First-principles data

Task: estimate the r2SCAN result for Os4Ga (#87).
Answer: cell volume per atom 14 Å³ per atom

Task: estimate the MACE-MPA-0 (machine-learned potential) result for Ni2Pd2Au (#47) ((1+1) SL).
Answer: cell volume per atom 14 Å³ per atom

Q: What does PBEsol give for Hg2Mg4S2Te3Se (#8)?
A: The cell volume per atom is 29 Å³ per atom.

Q: What does r2SCAN+D3(BJ) give for germanium disulphide (GeS2) (#14)?
A: The cell volume per atom is 24 Å³ per atom.
When GeS2 (I-42d) is measured, the volume is 22.88 Å³/atom (diffraction).

Task: estimate the r2SCAN result for Rb2InGaAs2H2 (P3m1) (2 + 2 superlattice).
Answer: cell volume per atom 25 Å³ per atom

Task: estimate the HSE06+D3(BJ) result for TaNbS4 (#164) ((2+2) SL).
Answer: cell volume per atom 18 Å³ per atom

Q: What does r2SCAN+D3(BJ) give for NbSe2H (#160)?
A: The cell volume per atom is 17 Å³ per atom.

Task: estimate the r2SCAN result for Ca2SnPbAsP (#99) ((1+1) SL).
Answer: cell volume per atom 27 Å³ per atom